Computed values

Task: estimate the DFT-PBEsol result for the (100) surface of Sr4SbTe2Cl (space group I4/mmm) (13.0 Å film).
Answer: calculated minimum direct band gap 1.094 eV

Task: estimate the mTASK result for CoLaN$_{3}$ (space group P$\bar{1}$, no. 2).
Answer: calculated minimum direct band gap 0.825 eV

Task: estimate the HISS result for a 2D sheet of palladium phosphide sulfide (space group Pbcn, no. 60) (2-layer-thick film).
Answer: calculated minimum direct band gap 2.816 eV
In experiments on bulk PdPS (Pbcn), the band gap is 1.45 eV.

Q: What does DFT-PBEsol give for the (010) surface of Zn$_{2}$CdO$_{3}$ (space group Cc, no. 9) (10.1 Å thick layer)?
A: The calculated minimum direct band gap is 0.660 eV.

Q: What does hybrid DFT (HSE06) give for the (101) surface of TlSe-type KInS2 (space group I4/mcm) (12.6 Å film)?
A: The calculated minimum direct band gap is 3.209 eV.

Task: estimate the HISS result for the (010) surface of Cs2SrSn2Se4 (space group C2/m) (6.3 Å film) (remark: doubtful: the cells may differ in a second way, such as a distortion that only some of them made, so their differences needn't come from the stated change).
Answer: calculated minimum direct band gap 2.587 eV

Task: estimate the hybrid DFT (HSE06) result for the (11$\bar{2}$0) surface of Pb$_{3}$MgS$_{4}$ (space group R$\bar{3}$m, no. 166) (6.1 Å thick layer).
Answer: calculated minimum direct band gap 0.904 eV

Q: What does r2SCAN+D3(BJ) give for a sheet of In6TeS2Se3 (space group Cm) (2 layers)?
A: The calculated minimum direct band gap is 1.549 eV.

Task: estimate the hybrid DFT (HSE06) result for the (11$\bar{2}$0) surface of AlYMgGe$_{2}$ (space group P3m1, no. 156) (8.5 Å thick layer).
Answer: calculated minimum direct band gap 0.735 eV

Q: What does r2SCAN+D4 give for the (100) surface of ZnCd$_{2}$S$_{3}$ (space group Pmn2$_{1}$, no. 31) (8.0 Å thick layer)?
A: The calculated minimum direct band gap is 2.328 eV.

Task: estimate the HISS result for a 2D sheet of Cu$_{2}$TeBr$_{6}$ (space group R$\bar{3}$, no. 148) (1L).
Answer: calculated minimum direct band gap 3.052 eV and hole effective mass (harmonic mean over directions) 4.307 m_e

Q: What does hybrid DFT (HSE06) give for Al$_{3}$InAs$_{4}$ (space group P3m1, no. 156)?
A: The calculated minimum direct band gap is 1.919 eV.